First-principles data

At the optPBE-vdW level, Ba2Br5 [Ibam] (-2.25% biaxial strain in the (001) plane) shows a computed bandgap energy of 0.00 eV.

According to r2SCAN+SOC, Ta2NbCN2 [Pm] has a density of states within about 0.2 eV of the Fermi energy of 0.215 states/eV per atom.

According to PBEsol, In2PbI3Cl3 [P1] has an atomic volume of 34.6 Å3/atom.

At the PET-MAD-S 1.6+D3(BJ) (machine-learned potential) level, Hf2PtS5Se [P3m1] (+2% uniaxial strain along [1-100], other dimensions held) (remark: without LO-TO splitting) shows a highest Γ-point phonon frequency of 336 cm-1.

According to HSE12s, Si5C [Imm2] (at 4.5 GPa) has an atomic volume of 15.6 Å3/atom.

At the LDA level, PtAg [P6_3/mmc] shows a density of states within about 0.2 eV of the Fermi energy of 0.403 states/eV per atom and an average vF of 8.405 10⁵ m/s.

At the PBEsol level, Fr2LuAgI3Br3 [Fmm2] shows an average electron effective mass of 0.23 m_0.

At the HISS level, MgMn3SeTe3 [C2] (on the lattice of MgMn3STe3) (remark: doubtful) shows a largest local spin magnetic moment μ_spin of 4.614 Bohr magnetons.

According to r2SCAN, HfTiSi2O8 [I-4m2] has a Hill shear modulus of 116.4 GPa, a Young's modulus E in the Hill approximation of 300.6 GPa, a highest phonon frequency at q = 0 for the cell used in the calculation of 1070 cm-1, a HfSiO4–TiSiO4 mixing energy (I41/amd endmembers as reference) of 15.53 meV per atom, a νH of 0.291 and a polycrystalline longitudinal sound velocity of 8.437 km/s.

According to HSE06+BSE, Cd2Zr3O8 [C2/m] (-2.4% uniaxial strain along [001], other dimensions held) has a BSE refractive index at 589 nm of 2.173.

At the r2SCAN level, Sc2InAl3N6 [P3m1] shows a ΔHf of -1.32 eV per atom.

According to r2SCAN, La2GaSi3 [C2] has a density of states within about 0.4 eV of the Fermi energy of 0.381 states/eV per atom.

At the PBEsol level, ordered AlP0.5As0.5 [Pmc2_1] shows an atomic volume of 21.7 Å3/atom.

At the DD-RSH-CAM level, HgBeZn2S2Se2 [P2] (+3% shear strain between [001] and [010]) shows a computed lowest direct band-gap energy E_dir of 2.477 eV.

According to LDA, h-BN [P6_3/mmc] (+0.75% uniaxial strain along [1-100]) has a softest optical mode frequency at q = 0 (negative if unstable) of 30.16 cm-1.

According to r2SCAN+D3(BJ), Sc4Se3SCl4 [Fmm2] (-2% biaxial strain in the (001) plane) has a cell length a of 7.293 Å, a lattice constant b of 10.36 Å, a c of 14.95 Å, a density ρ of 3.474 g/cm3, an average nearest-neighbor distance of 2.526 Å and a minimum first-shell distance around S of 2.550 Å.

At the optB86b-vdW level, CaCu5 [F-43m] (on the lattice of LaCu5) shows a density of states within about 0.2 eV of the Fermi energy of 0.479 states/eV per atom.

According to r2SCAN, CdMnCr4Se8 [F-43m] (remark: without LO-TO splitting) has a highest Γ-point phonon frequency of 290 cm-1.

Experiment gives Ga2O3 (C2/m) a volume of 10.44 Å³/atom (273 K, diffraction). According to r2SCAN, Rh2O3(II)-type Ga2O3 has an atomic volume of 9.4 Å3/atom.

According to r2SCAN, TiVCr4 [F-43m] has an atomic volume of 12.8 Å3/atom.

According to r2SCAN, AgCa2GaTe4 [I-42m] has a softest optical mode frequency at q = 0 (negative if unstable) of 29.35 cm-1.

According to r2SCAN, Sn2Sb2Te5 [Cm] has a highest phonon frequency at q = 0 for the cell used in the calculation of 143.2 cm-1.

According to RPA@r2SCAN, PtAuZn [I4mm] has a ΔHf of -0.32 eV per atom.

According to r2SCAN+D3(BJ), SrV2O6 [C2/m] (remark: without LO-TO splitting) has a highest Γ-point phonon frequency of 927 cm-1.

At the PBEsol level, CaP2 [P2_1/m] shows a softest optical mode frequency at q = 0 (negative if unstable) of 101.6 cm-1.

According to r2SCAN, CsRb2ReO4 [I-4] (+2.4% biaxial strain in the (001) plane, other dimensions held) has an average nearest-neighbor distance of 2.250 Å, a minimum first-shell distance around Re of 1.823 Å and a longest Re–neighbour distance in the first coordination sphere of 1.823 Å.

At the r2SCAN level, Ag4I3Cl [Pm-3m] shows a density ρ of 6.503 g/cm3, an average nearest-neighbor distance of 3.002 Å, a cell length a of 6.004 Å, an average distance between Cl and its 6 nearest neighbours of 3.002 Å and an average distance between I and its 6 nearest neighbours of 3.002 Å.

According to PBEsol+D3(BJ), Cd2Al2Se5 [P-3m1] has a ΔHf of -0.60 eV per atom.

At the GAM level, chalcopyrite AgInS2 (-3% biaxial strain in the (001) plane) shows a strain energy of 6.926 meV per atom and a mean in-plane normal stress in the tension-positive convention of -1.370 GPa.

At the r2SCAN level, K4HClBr2 [P2/m] (+1.5% biaxial strain in the (001) plane) shows a static k value of 6.6.

At the PBEsol level, TaW5 [P-3m1] shows a ρ0λ along c of 9.306 10⁻¹⁶ Ω m².

At the vdW-DF-cx level, MgLaPtAu [R3m] shows an atomic volume of 22.0 Å3/atom.